{"compound": "LaRuIrAsSi", "space_group": "No. 99", "system": "1/1 SL", "method": "WC", "computed energy band gap [eV]": 0.00}
{"compound": "Hf2CuPd", "space_group": "No. 11", "system": "4/4 SL", "method": "HSE06", "computed energy band gap [eV]": 0.00}
{"compound": "Sc2Ru", "space_group": "No. 123", "method": "PBEsol", "computed energy band gap [eV]": 0.00}
{"compound": "ordered MnFe2Sn0.5Si0.5", "space_group": "No. 123", "system": "1/1 SL", "method": "r2SCAN", "computed energy band gap [eV]": 0.00}
{"compound": "LaZrCo2SiGe", "space_group": "No. 13", "system": "2/2 SL", "method": "r2SCAN", "computed energy band gap [eV]": 0.00}
{"compound": "Fr2PtH2", "space_group": "No. 139", "method": "DD-r²SCANH", "computed energy band gap [eV]": 2.54}
{"compound": "cubic perovskite sodium niobate", "method": "DD-r²SCANH", "computed energy band gap [eV]": 3.35, "observed": "optical gap = 3.29 eV (cubic, powder, polymerised gel synthesis, UV-visible absorption)"}
{"compound": "ordered Ba0.5Sr0.5Cu3Si", "space_group": "No. 115", "system": "1/1 SL", "method": "HSE06", "computed energy band gap [eV]": 0.00}
{"compound": "LaCuAuGa2", "space_group": "I-4m2", "method": "HSE06", "computed energy band gap [eV]": 0.00}
{"compound": "ordered Ba0.5Sr0.5InSnH", "space_group": "No. 6", "system": "1/1 SL", "method": "HSE06", "computed energy band gap [eV]": 0.73}
{"compound": "GeSb2Se4", "system": "sheet, two layers, parallel, Se over Se", "method": "LDA", "computed energy band gap [eV]": 0.00}
{"compound": "TlKCdO2", "space_group": "No. 107", "method": "HSE03", "computed energy band gap [eV]": 1.70}
{"compound": "YSiGe", "space_group": "No. 119", "system": "1/1 SL", "method": "LDA", "computed energy band gap [eV]": 0.00}
{"compound": "Sc3BiSbTe", "space_group": "P2/m", "system": "1 + 1 superlattice", "method": "HSE12", "computed energy band gap [eV]": 0.00}
{"compound": "β-silicon carbide", "method": "WC+SOC", "computed energy band gap [eV]": 1.27, "observed": "band gap = 2.3 eV (β (cubic, 3C))"}
{"compound": "wurtzite mercury telluride", "method": "HSE06", "computed energy band gap [eV]": 0.00, "observed": "HgTe (F-43m): band gap = 0 eV (a semimetal, at an unstated temperature)"}
{"compound": "MgIrRuCoC", "space_group": "No. 47", "system": "1/1 SL", "method": "BLYP", "computed energy band gap [eV]": 0.00}
{"compound": "Nb3Te", "space_group": "Pm-3n", "method": "AM05", "computed energy band gap [eV]": 0.00, "observed": "band gap = 0 eV (A15, a metal, no gap)"}
{"compound": "IrAl2", "space_group": "No. 225", "method": "LDA", "computed energy band gap [eV]": 0.00}
{"compound": "Nb2MoRu4Ag", "space_group": "No. 123", "method": "PBEsol", "computed energy band gap [eV]": 0.00}
{"compound": "chalcopyrite copper gallium telluride", "method": "HSE06", "computed energy band gap [eV]": 1.32, "observed": "band gap = 1.24 eV (300 K, p-type)"}
{"compound": "D022 tantalum trialuminide", "space_group": "No. 139", "method": "MS-PBEl", "computed energy band gap [eV]": 0.00, "observed": "band gap = 0 eV (metallic, no gap)"}
{"compound": "Ba2CPNBr2", "space_group": "No. 8", "method": "HSE06", "computed energy band gap [eV]": 3.70}
{"compound": "SrCuAlN", "space_group": "P4/nmm", "method": "HSE06", "computed energy band gap [eV]": 0.00}